First-principles data

Calculations on a random alloy of CdSn0.1Ge0.9As2 in I-42d with r2SCAN+rVV10 yield an atomic volume of 25.2 Å^3/atom.

With r2SCAN+rVV10, we obtain for a chemically disordered alloy of CdSe1−xSx (x = 0.743) in F-43m, cubic an atomic volume of 25.9 Å^3/atom.

With r2SCAN+rVV10, we obtain for PdO2 in P-3m1, trigonal an atomic volume of 11.1 Å^3/atom.

With r2SCAN+rVV10, we obtain for Sr(SH)2 in P-3m1, trigonal an atomic volume of 21.6 Å^3/atom.

Calculations on ilmenite-type CuVO3 in R-3, rhombohedral with DFT-r2SCAN yield an atomic volume of 9.9 Å^3/atom.

With DFT-r2SCAN, we obtain for a chemically disordered alloy of ZrxTi1−xO2 (x = 0.75) in P21/c, monoclinic an atomic volume of 11.4 Å^3/atom.

Calculations on a chemically disordered alloy of Ni1−xIrx (x = 0.508) in Fm-3m, cubic with DFT-r2SCAN yield an atomic volume of 12.6 Å^3/atom.

With DFT-r2SCAN, we obtain for gamma-Y2Si2O7 in P21/c an atomic volume of 12.9 Å^3/atom. Experimentally, Y2Si2O7 (C2/m) has a volume of 12.91 Å³/atom (100 K, diffraction).

Calculations on a random alloy of LaTi0.5Pd0.5O3 in Pnma with r2SCAN+U yield an atomic volume of 13.2 Å^3/atom.

Calculations on a chemically disordered alloy of TaxNb1−xSi2 (x = 0.222) in P6222, hexagonal with DFT-r2SCAN yield an atomic volume of 14.5 Å^3/atom.

With DFT-r2SCAN, we obtain for a chemically disordered alloy of (CuxAg1−x)2O (x = 0.25) in Pn-3m, cubic an atomic volume of 16.5 Å^3/atom.

Calculations on monoclinic Ga2O3 with DFT-r2SCAN yield an atomic volume of 10.5 Å^3/atom. When it is measured, the volume is 10.44 Å³/atom (273 K, diffraction).

Calculations on Ba2O in P4/nmm with r2SCAN+rVV10 yield an atomic volume of 40.9 Å^3/atom.

With r2SCAN+rVV10, we obtain for Pb2HgO2I2 in C2/m an atomic volume of 25.6 Å^3/atom.

With DFT-r2SCAN, we obtain for a chemically disordered alloy of ScS1−xPx (x = 0.5) in Fm-3m, cubic an atomic volume of 18.3 Å^3/atom.

With r2SCAN+U, we obtain for CsU2O6 in Imma, orthorhombic an atomic volume of 19.6 Å^3/atom. In the lab, CsU2O6 (R-3) shows a volume of 18.29 Å³/atom (diffraction).

With DFT-r2SCAN, we obtain for a chemically disordered alloy of GaxCu1−xN (x = 0.625) in P63mc, hexagonal an atomic volume of 11.2 Å^3/atom.

With DFT-r2SCAN, we obtain for a chemically disordered alloy of Ni0.75Fe2.25P in I-4, tetragonal an atomic volume of 11.3 Å^3/atom.

With DFT-r2SCAN, we obtain for a random alloy of Cu1.25In0.75O in Pn-3m (remark: The cell didn't keep the structure that is given, since its atoms moved up to 2.3 Å from their sites and it was strained by 8%, so its values are those of a distorted form) an atomic volume of 15.5 Å^3/atom.

Calculations on Ag6Mo10O33 in P-1, triclinic with DFT-r2SCAN yield an atomic volume of 13.3 Å^3/atom. In experiments on Ag6Mo10O33 (P-1), the volume is 13.71 Å³/atom (diffraction).

Calculations on Ag2CdSiTe3S in Cm, monoclinic with r2SCAN+rVV10 yield an atomic volume of 28.4 Å^3/atom.

With DFT-r2SCAN, we obtain for Sr2NiScPO3 in P4/nmm, tetragonal an atomic volume of 15.5 Å^3/atom.

With r2SCAN+rVV10, we obtain for a chemically disordered alloy of BxMn1−xN (x = 0.967) in P63/mmc, hexagonal (remark: The cell didn't keep the structure that is given, since its atoms moved up to 1.1 Å from their sites, so its values are those of a distorted form) an atomic volume of 9.1 Å^3/atom.

Calculations on a random alloy of Sn0.486Sr0.514Te in Fm-3m with r2SCAN+rVV10 yield an atomic volume of 34.8 Å^3/atom.